DFT results

ordered In0.25Al0.75As (space group #160) was studied in TPSS, where its calculated minimum vertical band gap equals 1.194 eV. Within PET-OMAD-S (machine-learned potential), AlB2N3 (space group #119) is found to have a V/N of 7.3 Å^3/atom. Within r2SCAN, HfNTi (space group #31) (remark: without LO-TO splitting) is found to have a maximum zone-center phonon frequency (no LO-TO splitting) of 585 cm^-1. Pt (space group Fm-3m) was studied in LDA, where its Debye characteristic temperature from elastic data equals 248.8 K. When it is measured, the Debye temperature is 230 K (fcc). Within SevenNet-0 (machine-learned potential), wurtzite ZnS (space group P63mc) (+0.8% uniaxial strain along [0001]) is found to have a V/N of 20.3 Å^3/atom. In experiments on unstrained ZnS (P63mc), the volume is 19.81 Å³/atom (diffraction). TiW2 (space group #139) was studied in PBE, where its enthalpy of formation equals -0.05 eV per atom. Within PET-MAD-S 1.6 (machine-learned potential), ordered Zr0.5Ti0.5N (space group #166) is found to have a V/N of 10.8 Å^3/atom. B1 strontium selenide was studied in PET-OMat-S (machine-learned potential), where its V/N equals 31.3 Å^3/atom. In experiments on it, the volume is 30.23 Å³/atom (diffraction). antifluorite Li2Se (space group Fm-3m) was studied in PBEsol, where its V/N equals 17.5 Å^3/atom. Measurements on it find a volume of 18.05 Å³/atom (diffraction). aurous sulfide (space group #224) was studied in PBE, where its V/N equals 25.7 Å^3/atom. Experimentally, it has a volume of 21.09 Å³/atom (diffraction). boron nitride (space group #216) (uniaxially strained by -2% along [110]) was studied in PBEsol, where its longitudinal wave speed cL in a polycrystal equals 16.23 km/s, its transverse acoustic velocity vT in polycrystalline form equals 10.57 km/s and its Debye characteristic temperature from elastic data equals 1923 K. When unstrained BN (zinc blende, F-43m) is measured, the longitudinal speed of sound is 16420 m/s (average calculated from measured elastic moduli). When unstrained BN (zincblende, F-43m) is measured, the transverse speed of sound is 10780 m/s (orientational average, from measured elastic moduli) and the Debye temperature is 1700 K (derived from infrared spectrum, infrared spectroscopy). Au5Cd (space group #216) was studied in PET-OMat-S (machine-learned potential), where its V/N equals 19.7 Å^3/atom. ordered Hf0.5Ti1.5N (space group #38) was studied in PBEsol, where its density of states within about 0.2 eV of the Fermi energy equals 0.465 states/eV per atom, its VRH shear modulus G equals 118.5 GPa, its E_Hill equals 300.0 GPa, its polarization-averaged intraband plasma energy equals 3.776 eV, its product of resistivity and electron mean free path, averaged over directions equals 13.52 10⁻¹⁶ Ω m² and its isotropic Poisson ratio (VRH) equals 0.266. B4NP3 (space group #8) was studied in PBE (remark: doubtful: it includes the strain energy of another functional's geometry), where its enthalpy of formation equals -0.26 eV per atom. Within PBEsol, CSiW2 (space group #25) is found to have an isotropic Poisson ratio (VRH) of 0.333, a longitudinal wave speed cL in a polycrystal of 5.491 km/s, a transverse acoustic velocity vT in polycrystalline form of 2.750 km/s and a Debye characteristic temperature from elastic data of 391.5 K. β′-CuZn (pressurized to 12 GPa) was studied in PBEsol, where its electron-phonon coupling constant λ equals 0.246 and its electronic mean free path at T = 300 K equals 21.34 nm. hexagonal rhenium diboride (pressurized to 16 GPa) was studied in PET-MAD-S 1.6 (machine-learned potential), where its V/N equals 8.6 Å^3/atom. In the lab, ReB2 (P63/mmc) at ambient pressure shows a volume of 9.08 Å³/atom (diffraction). Within PBEsol, ordered In0.5Al0.5N (space group #160) (biaxially strained by -3% in the (0001) plane) is found to have a C13 of 105.8 GPa, a C33 of 401.8 GPa, a C44 of 54.62 GPa, an E_strain of 25.79 meV atom⁻¹, a mean in-plane stress σ∥ (positive = tensile) of -11.07 GPa and an isotropic Poisson ratio (VRH) of 0.326. Within HSE06, calcium nitride chloride (space group #166) is found to have a calculated minimum vertical band gap of 3.496 eV. Within LDA, ordered PbTe0.75S0.25 (space group #221) is found to have a V/N of 30.9 Å^3/atom. GaAl2N3 (space group I-4m2) was studied in optB88-vdW, where its V/N equals 11.0 Å^3/atom. Within PBEsol, CsCl-type rhodium aluminide (uniaxially strained by -0.5% along [111]) is found to have a V/N of 13.1 Å^3/atom. AuCuSn (space group #139) was studied in PBEsol, where its unit-cell parameter a equals 4.079 angstrom, its unit cell dimension c equals 12.79 angstrom, its density equals 11.84 g/cm3 and its avg. NN distance rNN equals 2.667 angstrom. cubic zinc telluride was studied in PBEsol, where its Debye characteristic temperature from elastic data equals 224.9 K. Experimentally, it has a Debye temperature of 225.3 K (from elastic constants, ultrasonic elastic constants at low temperature). rock-salt zirconium monocarbide (space group #225) was studied in LDA, where its V/N equals 12.5 Å^3/atom. When it is measured, the volume is 12.98 Å³/atom (298 K, diffraction). BGaPSb (space group #156) was studied in PBEsol, where its C13 equals 26.78 GPa, its C33 equals 236.6 GPa, its C44 equals 47.68 GPa, its isotropic Poisson ratio (VRH) equals 0.212, its Vickers hardness HV from an empirical formula equals 9.889 GPa and its longitudinal wave speed cL in a polycrystal equals 5.920 km/s. rock-salt potassium fluoride (biaxially strained by +3% in the (001) plane) was studied in PBEsol (remark: without LO-TO splitting), where its maximum zone-center phonon frequency (no LO-TO splitting) equals 204 cm^-1. In experiments on unstrained KF (Fm-3m), the highest zone-centre phonon is 185.8 cm⁻¹. Within HSEsol, LaRbSe2 (space group #166) is found to have a calculated minimum vertical band gap of 3.327 eV. Ga2AlNAs2 (space group I-4m2) (-1% biaxial strain in the (001) plane) was studied in PET-OMAD-S+D3(BJ) (machine-learned potential), where its V/N equals 17.8 Å^3/atom. Within PBEsol, θ-tantalum mononitride (space group #187) (uniaxially strained by +1.5% along [1-100]) (remark: without LO-TO splitting) is found to have a maximum zone-center phonon frequency (no LO-TO splitting) of 548 cm^-1. D022 Ni3V (space group #139) was studied in PBEsol, where its density equals 8.758 g/cm3, its avg. NN distance rNN equals 2.460 angstrom, its unit-cell parameter a equals 3.479 angstrom, its unit cell dimension c equals 7.113 angstrom and its mean V-site bond distance (CN = 12) equals 2.478 angstrom. Experiment gives it a = 3.55 Å (TiAl3 type (DO22)). zinc-blende silicon carbide was studied in WC, where its directionally averaged hole effective mass (harmonic mean) equals 0.499 m₀. Measurements on it find a hole mass of 0.45 m_e (3C).